Compound	Symmetry	Case	Theory	Remark	Result	expt.
Mn₄AuSn₅	#123	-	DFT (PBEsol)	doubtful	DOS near E_F (about ±0.2 eV) 0.701 states/eV per atom	-
MgGa₂Te₄	#97	-	hybrid DFT (HSE06)	-	calculated E_g^dir 0.215 eV	-
In₂Tl₂Al₃Bi₇	#160	-	SevenNet-0 (machine-learned potential)	without LO-TO splitting	maximum zone-center phonon frequency (no LO-TO splitting) 240 cm-1	-
UFeSn	#189	-	DFT (PBEsol)	doubtful	DOS near E_F (about ±0.2 eV) 1.487 states/eV per atom; spin polarization near E_F 78.36 %; highest spin moment of any atom 1.538 Bohr magnetons	-
Co₃CuSn₄	#156	-	HISS	-	total magnetic moment per atom 0.71 Bohr magnetons per atom	-
La₂HfRh₄Ge₃	#115	(100) plane strained biaxially by -2%	DFT (r2SCAN)	-	DOS near E_F (about ±0.2 eV) 0.488 states/eV per atom; strain energy per atom 9.743 meV/atom; average in-plane normal stress (+ tensile, − compressive) -3.945 GPa	-
NiGe₂	#64	(010) plane strained biaxially by +2%	DFT (PBEsol)	-	DOS near E_F (about ±0.4 eV) 0.380 states/eV per atom; average in-plane normal stress (+ tensile, − compressive) 4.560 GPa	-
trirutile Ta₂VO₆	-	-	mBEEF	not the ground state	mean atomic volume 11.6 Å3/atom	volume 11.05 Å³/atom (diffraction)